DFT results

According to PBEsol, N2NbZr (space group P-6m2) has a cell length a of 3.042 Å, a c-axis length of 5.516 Å, a density of 7.971 g/cm^3, a mean nearest-neighbor separation of 2.215 Å and a shortest interatomic distance of 2.197 Å.
At the PET-OMat-S (machine-learned potential) level, a neutral vacancy on the hafnium sublattice in CrHfN3Nb (space group P3m1) (24-site supercell, all Δμ = 0 relative to the elemental phases) shows a defect formation enthalpy ΔHf of 2.41 eV.
According to r²SCAN+D3(BJ), the (100) facet of ordered Ga0.5Al0.5 (space group Aem2) (13.7 Å thick film) (remark: doubtful) has a DOS within ~0.2 eV of EF of 0.190 states/eV per atom.
At the PBE level, the (110) facet of AgCo (space group P4/nmm) (7.7 Å thick film) shows a magnetic moment of 0.86 μB/atom.
According to r2SCAN, the (100) surface of CdZnF4 (space group Cmmm) (13.9 Å film) (remark: doubtful: it includes the strain energy of another functional's geometry) has a specific surface energy of 0.62 J/m2.
At the AM05 level, ZrVSi (space group P4/nmm) shows a DOS within ~0.2 eV of EF of 0.500 states/eV per atom.
According to PBEsol, arsenic-site lead in As2NaSn2 (space group R-3m) (sublattice concentration 1/14) (remark: doubtful: it includes the strain energy of another functional's geometry) has a substitution energy of 1.00 eV.
According to PBEsol, carbon-site phosphorus (site 5 of 5) in ordered Sn0.4Si0.6C (space group P3m1) (sublattice concentration 1/15) (remark: doubtful: it includes the strain energy of another functional's geometry) has a substitution energy of 0.70 eV.
According to BLYP, the (100) facet of BiGa (space group P4/nmm) (11.7 Å thick film) has a computed bandgap energy of 0.00 eV.
At the LDA level, a sheet of PbGeS3 (space group P21/c) (2 layers) shows a conduction band minimum below the vacuum level of 4.11 eV.
According to r²SCAN+rVV10, a neutral Al-on-In antisite in InGaAl2O6 (space group R3) (40-atom cell) has a computed largest spacing between adjacent energy levels near the Fermi level of 4.030 eV and a computed HOMO-LUMO gap of 4.030 eV.
At the PBE+D3(BJ) level, the (11-20) facet of wurtzite BP (6.3 Å thick film) shows a computed lowest direct band-gap energy E_dir of 1.450 eV. Experimentally, BP (F-43m) has a smallest direct gap of 4.25 eV (film, photo- and electroreflectance).
According to LDA+U, a sheet of CuO2Sn (space group P4mm) (3L) (remark: doubtful) has a workfunction of 5.41 eV.
At the HSE06 level, MoSe2Te2W (space group P-6m2) (remark: doubtful: the step to a band edge, which was taken from another method's bands, may not hold here) shows a computed largest spacing between adjacent energy levels near the Fermi level of 0.767 eV and a computed HOMO-LUMO gap of 0.767 eV.
According to r2SCAN, antimony-site tellurium (site 3 of 6) in ordered In0.5Ga0.5Sb (space group Cm) (16.7% Te-doped) has a cell length a of 23.63 Å, a lattice constant b of 4.524 Å, a c-axis length of 7.852 Å, an average distance from the dopant site to its 4 nearest neighbors of 2.853 Å and a volumetric strain based on volume per atom of 3.176 %.
According to MACE-MPA-0 (machine-learned potential), AuCoZr4 (space group I422) has a B0 of 127 GPa.
According to r²SCAN+D3(BJ), a sheet of CdMoO6Te (space group P-42_1m) (2L) has a computed lowest direct band-gap energy E_dir of 3.580 eV. In the lab, bulk CdMoO6Te (tetragonal, P-421m) shows a band gap of 3.59 eV.
At the PBE level, the (001) facet of alpha-Fe (14.2 Å thick film) shows a mean nearest-neighbor separation of 2.446 Å, a distance between the top and bottom atomic planes of the slab of 12.79 Å and a shortest interatomic distance of 2.438 Å.
According to PBEsol, the (110) facet of 3C-GaP (15.4 Å thick film) has an IP of 5.29 eV. Measurements on it find an ionisation energy of 6.01 eV ((110) face).
According to PBEsol, the (010) facet of B2CoNi (space group Amm2) (4.3 Å thick film) has a mean nearest-neighbor separation of 1.919 Å, a distance between the top and bottom atomic planes of the slab of 2.797 Å and a shortest interatomic distance of 1.775 Å.
At the MACE-MPA-0 (machine-learned potential) level, CoGePtSi (space group P2_1) shows a Voigt–Reuss–Hill shear modulus of 35.56 GPa and an aggregate Young's modulus Y (VRH) of 98.75 GPa.
According to PBE, AlGaN3Y (space group P2_1) has a formation energy of -1.09 eV atom⁻¹.
According to EAM (force field), Fe3Ni2 (space group R-3m) has a B0 of 148 GPa. When Fe0.60Ni0.40 (alloy, Fm-3m) is measured, the bulk modulus is 129 GPa (paramagnetic-state modulus).
At the PBE level, a neutral Sc vacancy (site 1 of 2) in Sc2InGaO6 (space group R3) (40-atom cell, from the pure elements) (remark: doubtful: it includes the strain energy of another functional's geometry) shows a defect formation enthalpy ΔHf of 13.09 eV.